Simulation summary

## Li4RhH4 (I4/m)
r²SCAN results
theoretical energy band gap: 0.0 eV

## BeAlSiO3N (Pca21)
HSE results
theoretical energy band gap: 4.4 eV

## ThSiH2 (P3m1)
HSE results
theoretical energy band gap: 0.0 eV

## Bi2Ge4Se7 (Cm)
HSE results
theoretical energy band gap: 0.5 eV

## gallium thorium nitride GaTh3N5 (P4/ncc)
r²SCANh results
theoretical energy band gap: 3.1 eV

## CsBC5 (P-6m2)
HSE results
theoretical energy band gap: 0.7 eV

## calciotantite (CaTa4O11)
HSE results
theoretical energy band gap: 5.2 eV
expt.: band gap 4.4 eV (powder)

## titanium gallium carbide Ti5Ga2C3 (R-3m)
r²SCAN results
theoretical energy band gap: 0.0 eV

## Sc25Pt4Au21Sn21Sb4 (R3m)
HSE results
theoretical energy band gap: 0.4 eV

## beryllium cadmium arsenide BeCdAs4 (F222)
HSE results
theoretical energy band gap: 1.5 eV

## Mn2Ru(CN)6 (P-31m)
HSE results
theoretical energy band gap: 4.5 eV

## lanthanum tungsten oxide La2W3O12 (C222)
r²SCAN0 results
theoretical energy band gap: 7.0 eV

## NbMo2Al (Cmmm)
r²SCAN results
theoretical energy band gap: 0.0 eV

## Nb4C3O2 (R-3m)
r²SCAN results
theoretical energy band gap: 0.0 eV

## indium molybdenum sulfide In2MoS2 (R-3m)
vdW-DF-cx results
theoretical energy band gap: 0.0 eV

## lithium beryllium germanide Li2BeGe (F-43m)
HSE results
theoretical energy band gap: 0.6 eV

## epsilon-MoO3
r²SCAN+U results
theoretical energy band gap: 2.4 eV
expt.: MoO3 (orthorhombic alpha-MoO3, Pnma): band gap 3.2 eV

## GeTe (P213)
HSE results
theoretical energy band gap: 0.8 eV
expt.: GeTe (R3m): optical gap 0.8 eV (crystalline, approximate absorption edge, probably Burstein-shifted above the true gap)

## gold thallium antimonide Au2TlSb (Pmc21)
r²SCAN results
theoretical energy band gap: 0.0 eV

## GaGe4As (P3m1)
HSE results
theoretical energy band gap: 0.9 eV

## lithium beryllium gallium selenide LiBe2GaSe4 (Pc)
DD-RSH-CAM with spin-orbit coupling results
theoretical energy band gap: 3.6 eV

## molybdomenite (PbSeO3)
DD-r²SCANH with spin-orbit coupling results
theoretical energy band gap: 4.7 eV
expt.: band gap 3.17 eV

## HgCdAsBr (P2/m)
HSE results
theoretical energy band gap: 1.7 eV

## Mn3Co3GeSiP (P-6)
r²SCAN results
theoretical energy band gap: 0.0 eV

## chromium sulfide CrS (Cccm)
HSE results
theoretical energy band gap: 2.4 eV

## thorium titanium oxide ThTiO4 (I41/a)
HSE results
theoretical energy band gap: 5.5 eV

## Bi4Ge3Se6S6 (R3c)
HSE results
theoretical energy band gap: 2.1 eV

## CsSi8H (P21/m)
HSEsol results
theoretical energy band gap: 0.8 eV

## MgZn3 intermetallic (Pm-3m)
r²SCAN results
theoretical energy band gap: 0.0 eV

## KNaCuAsO4 (I-4)
an optimally tuned hybrid with spin-orbit coupling results
theoretical energy band gap: 3.7 eV

## vanadium oxide V2O5 (P6/mmm)
GW (G₀W₀@r²SCAN) results
theoretical energy band gap: 1.0 eV
expt.: V2O5 (Pmmn): band gap 2.2 eV

## InSb3S6 (P21/m)
HSE results
theoretical energy band gap: 1.0 eV